Calculated properties

formula & space group & functional & remark & average volume per atom [Å³ per atom] & observed \\
\hline
ordered In$_{0.5}$Ga$_{0.5}$Bi & P$\bar{4}$m2 & GGA-PBEsol & - & 35 & - \\
MnPd & R$\bar{3}$m & MACE-MPA-0 (machine-learned potential) & not the ground state & 15 & MnPd (P4/mmm): volume 14.84 Å³/atom (diffraction) \\